DFT results

| Formula | Space group | Case | measured | Functional | Remark | Result |
|---|---|---|---|---|---|---|
| cassiterite (SnO2) | - | shear strain of +2.4% between the [001] and [110] directions | - | PET-MAD-S 1.6+D3(BJ) (machine-learned potential) | - | strain energy Es 2.050 meV/atom; stress in shear 2.334 GPa |
| AlN | F-43m | [111] axis strained by +1.5%, remaining dimensions unchanged | - | GGA-PBEsol | - | strain energy Es 3.123 meV/atom; axial stress under uniaxial loading (tensile positive) 6.482 GPa |
| Mo2IrRh | Cmmm | - | - | SCAN | - | N(E) within ~0.2 eV of EF 0.483 states/eV per atom; ⟨vF⟩ 6.745 10⁵ m/s |
| ordered Zr1.5Ti0.5N2O | Amm2 | - | - | r2SCAN+D3(BJ)-ATM | - | V/N 16.8 A^3/atom |
| ordered Mg0.8Zn0.2O | R-3m | at 3 GPa | - | AM05 | - | calculated minimum vertical band gap 3.490 eV |
| LaAuSe2 | C2/m | on the lattice of LaAuS2 | - | r²SCAN | - | lowest zone-center optical phonon frequency (negative if imaginary) 10.15 cm⁻¹; ⟨ε∞⟩ 7.122; directionally averaged long-wavelength refractive index 2.669 |
| MgCdPd3Si | R3m | - | - | AM05 | - | N(E) within ~0.4 eV of EF 0.279 states/eV per atom |
| ordered Cs0.75K0.25H | Cmmm | - | - | HSEsol | - | frequency of the highest optical mode at Γ in the computed cell 774.1 cm⁻¹ |
| ordered Zr0.5Ti0.5Si | Amm2 | - | - | rev-vdW-DF2 | - | N(E) within ~0.2 eV of EF 0.331 states/eV per atom; ⟨vF⟩ 3.700 10⁵ m/s |
| Cd5HgO6 | C2/m | - | - | r2SCAN+D3(BJ)-ATM | - | V/N 13.1 A^3/atom |
| InTaF6 | Fm-3m | - | - | r²SCAN | without LO-TO splitting | highest optical phonon frequency at Γ 686 cm⁻¹ |
| RbAcSe2 | P6_3/mmc | same cell size and shape as RbAcTe2 | - | r²SCAN | - | lowest zone-center optical phonon frequency (negative if imaginary) 12.62 cm⁻¹; ⟨ε∞⟩ 4.114; directionally averaged long-wavelength refractive index 2.028; optical birefringence (extraordinary minus ordinary) -0.241 |
| PdAg3Zn4 | P4/mmm | - | - | HISS | - | calculated band gap Eg 0.00 eV |
| CdZn4SeTe4 | R3m | -1.2% biaxial strain in the (10-10) plane | - | HSE | - | calculated minimum vertical band gap 1.254 eV; strain energy Es 2.291 meV/atom; average of the two in-plane principal stresses (tension taken as positive) -1.067 GPa |
| stannite Cu2CdSnSe4 | I-42m | (100) biaxial strain, ε = -1.2% | unstrained Cu2CdSnSe4 (I-42m): band gap = 0.89 eV | HSE | - | calculated minimum vertical band gap 0.694 eV; strain energy Es 1.497 meV/atom; average of the two in-plane principal stresses (tension taken as positive) -0.784 GPa |
| Ca3As2P | P-62m | - | - | r²SCAN | - | V/N 25.5 A^3/atom |
| ZrAuZn4 | P6/mmm | - | - | HSE | - | V/N 16.3 A^3/atom |
| ordered Ga0.5Al0.5BN2 | Pm | (010) biaxial strain, ε = -3% | - | LAK | - | V/N 8.0 A^3/atom |
| BeZn5SSe5 | Pm | at 0.5 GPa | - | AM05 | - | calculated band gap Eg 1.64 eV |
| ordered Sc0.5In0.5ZrN2 | Cmmm | - | - | GGA-PBEsol | - | Debye temperature from elastic constants 644.2 K |
| Sc4InGaN6 | C2/m | - | - | GGA-PBEsol | - | lowest zone-center optical phonon frequency (negative if imaginary) 110.6 cm⁻¹; ⟨ε∞⟩ 9.715; directionally averaged long-wavelength refractive index 3.117 |
| Ga3Al2PAs4 | R3m | -2.4% uniaxial strain along [11-20] | - | GGA-PBEsol | - | V/N 21.9 A^3/atom |
| Sc6AlSnC2 | Fm-3m | - | - | HSE | doubtful: it includes the strain energy of another functional's geometry | formation energy -0.84 eV/atom |
| NiGa2S4 | C2/m | uniaxially strained by -3% along [010] | - | PBE0 | - | highest spin magnetic moment among all atomic sites 1.551 Bohr magnetons |
| PdCu2Sn2 | P-6m2 | - | - | HSE | without LO-TO splitting | highest optical phonon frequency at Γ 219 cm⁻¹ |
| TiSi3C4 | R3m | - | - | HSE | - | calculated band gap Eg 1.81 eV |
| HfZr2Rh6Ga3 | Immm | at 5 GPa | - | SevenNet-0 (machine-learned potential) | without LO-TO splitting | highest optical phonon frequency at Γ 197 cm⁻¹ |
| Ba2LaNbO6 | C2/m | - | - | GGA-PBEsol | without LO-TO splitting | highest optical phonon frequency at Γ 752 cm⁻¹ |
| wurtzite Si0.5Ge0.5 | P6_3mc | - | Si0.5Ge0.5 (diamond-type random alloy, Fd-3m): highest zone-centre phonon = 490 cm⁻¹ (film, 300 K, Raman scattering) | PET-MAD-S 1.6 (machine-learned potential) | without LO-TO splitting | highest optical phonon frequency at Γ 413 cm⁻¹ |
| spinel Ge3N4 | - | - | - | r2SCAN+D3(BJ) | - | V/N 9.8 A^3/atom |
| LuAl | Pm-3m | [001] axis strained by +1.6%, remaining dimensions unchanged | - | SCAN+rVV10 | - | N(E) within ~0.2 eV of EF 0.371 states/eV per atom; ⟨vF⟩ 6.766 10⁵ m/s; strain energy Es 2.050 meV/atom; axial stress under uniaxial loading (tensile positive) 2.237 GPa |
| PbO2 | Pnnm | - | PbO2 (P42/mnm): volume = 13.88 Å³/atom (diffraction) | MACE-MPA-0 (machine-learned potential) | - | V/N 14.9 A^3/atom |